DFT results

Ni3Sb4 (C2/m, monoclinic) by r²SCAN => lattice parameter along the a axis 12.31 Å, cell parameter along the b axis 4.011 Å, length of lattice vector c 5.476 Å, mass density 8.437 g/cm^3, mean distance to the closest neighbouring atom 2.590 Å, angle β between the conventional lattice vectors a and c 105.2 degrees
CrPt5 (Pm, monoclinic), with the lattice vectors of CrAu5 by GGA-PBEsol => mean distance to the closest neighbouring atom 2.757 Å, ⟨d⟩ from the Pt site to its 12 NNs 2.877 Å
SrPbZn2O2S2 (P3m1), +2.4% uniaxial strain along [11-20] by DD-r2SCANH => lowest photon energy hν with α ≥ 10 μm⁻¹ 4.409 eV, 589 nm reflectivity 15.94 %, refractive index at 589 nm 2.329, imaginary part of the refractive index at 589 nm 0.000, refractive index at 193 nm 2.660, imaginary part of the refractive index at 193 nm 1.120
Ta2WTe3S3 (Cm, monoclinic) by optPBE-vdW => calculated band gap 0.00 eV
Ca2Zn3S3Te2 (R3m, rhombohedral) by B3LYP => calculated E_g (direct) 1.769 eV
GeH3Cl (Cmc2_1, orthorhombic), with the lattice vectors of SiH3Cl by DD-RSH-CAM => calculated band gap 8.31 eV
Ti2Au2AlIn (P-4m2, tetragonal) by GGA-PBEsol (remark: doubtful) => relative permittivity ε_r (electronic contribution, averaged over directions) 26.43, orientationally averaged refractive index in the long-wavelength limit 5.141
Ba5Ga5Sn (P-6m2, hexagonal) by rev-vdW-DF2 => D(E) averaged from about 0.4 eV below to about 0.4 eV above E_F 0.434 states/eV per atom
ZrTiVN3 (P-3m1, trigonal), ordered, space group P-3m1, 0% unlike pairs by optB86b-vdW => D(E) averaged from about 0.4 eV below to about 0.4 eV above E_F 0.590 states/eV per atom
MoRu6Co3 (P3m1, trigonal), (10-10) in-plane biaxial strain of +2% by r²SCAN => length of lattice vector c 21.34 Å, mass density 10.90 g/cm^3, mean distance to the closest neighbouring atom 2.590 Å, min. Ru–1NN distance 2.592 Å, longest Ru bond length in the first coordination shell 2.739 Å, lattice strain Δd/d_0 of the (10-10) planes -1.483 %
CdCo2AsP (I4mm) by HISS => D(E) averaged from about 0.2 eV below to about 0.2 eV above E_F 0.210 states/eV per atom, spin polarisation in the vicinity of the Fermi level 27.79 %, largest local spin magnetic moment μ_spin 0.939 Bohr magnetons
TiTa2CoAl8 (Pmm2, orthorhombic) by PET-OMat-S (machine-learned potential) (remark: without LO-TO splitting) => highest-frequency Γ mode without LO–TO splitting 384 1/cm
ZrTaV4 (Pmma, orthorhombic) by HSE06 => D(E) averaged from about 0.4 eV below to about 0.4 eV above E_F 1.187 states/eV per atom
MnPd5As (P4/mmm, tetragonal), (001) in-plane biaxial strain of -3% by GGA-PBEsol (remark: not the ground state) => magnetization M 0.00 μB per atom
La5InSe4 (I4/m, tetragonal), +1% [110] uniaxial strain by r²SCAN => length of lattice vector c 6.190 Å, mass density 6.210 g/cm^3, mean distance to the closest neighbouring atom 3.082 Å, min. La–1NN distance 3.073 Å, longest La bond length in the first coordination shell 3.177 Å, mean transverse strain ε_trans -0.274 %
Ta4IrAu3Al4 (Amm2), at 10 GPa by GGA-PBEsol => volume per atom 15.3 Å³/atom
MgGe3S2Se2 (R-3m, rhombohedral) by r²SCAN => calculated E_g (direct) 0.601 eV
MgHf2B6 (P6/mmm), on the lattice of MgNb2B6 by HSE06 => D(E) averaged from about 0.2 eV below to about 0.2 eV above E_F 0.124 states/eV per atom
VNi (P4/mmm, tetragonal) by r²SCAN => heat of formation -0.18 eV atom⁻¹
CsAu (Pm-3m) by WC => m_h* (harmonic average over directions) 0.138 m_0
C5H8NO3PS (P21/c), at 3 GPa by r2SCAN+D3(BJ) (remark: without LO-TO splitting) => highest-frequency Γ mode without LO–TO splitting 3239 1/cm
C13H16Ru (P-1, triclinic), at 6 GPa by r2SCAN+D3(BJ) => longest Ru bond length in the first coordination shell 2.229 Å, relative volume change -18.78 %
CdCoF5 (Immm, orthorhombic), AFM stacking of FM (110) layers by SCAN (remark: doubtful: it includes the strain energy of another functional's geometry) => E − E(FM start) -97.13 meV per Co atom
NaAlSiS4 (I-4, tetragonal) by HSE06 => heat of formation -1.07 eV atom⁻¹
Ba3SrCu4O8 (Cm, monoclinic), (010) in-plane biaxial strain of +3% by r²SCAN (remark: doubtful) => longest Cu bond length in the first coordination shell 1.986 Å
wurtzite CdO, +1% [11-20] uniaxial strain by LDA => E_strained − E_unstrained 0.191 meV atom⁻¹, uniaxial stress (+ tensile, − compressive) 0.409 GPa
NbMo2Se2Te4 (P3m1, trigonal) by vdW-DF-cx => volume per atom 24.7 Å³/atom
In6GaBi (P4/mmm, tetragonal), (100) in-plane biaxial strain of +3% by r²SCAN => length of lattice vector c 9.198 Å, mass density 7.581 g/cm^3, mean distance to the closest neighbouring atom 3.214 Å, min. Ga–1NN distance 3.136 Å, longest Ga bond length in the first coordination shell 3.400 Å, lattice strain Δd/d_0 of the (100) planes -4.979 %
Mn5Co (Amm2, orthorhombic) by GGA-PBEsol => calculated band gap 0.00 eV
rocksalt GeSe, at 2 GPa by r2SCAN+rVV10 => bulk elastic modulus 73 GPa; vs experimental value: GeSe (Pnma) at ambient pressure: bulk modulus 37.9 GPa
MgIn2Se2Te2 (C2, monoclinic), (001) in-plane biaxial strain of -3.6%, no out-of-plane cell relaxation by evGW0@r2SCAN => calculated E_g (direct) 2.203 eV
CSe2 (P4_2/mnm, tetragonal) by HSE06+D3 => CBM effective mass 1.23 m_0